Benchmark for RuBr3 (P63/mcm)

Lattice constant a
- calculated, r2SCAN+D3(BJ): 6.456 Å
- calculated, PBE+D3(BJ): 6.41 Å
- calculated, r2SCAN+rVV10: 6.434 Å
- lab: 6.487 Å (293 K, diffraction)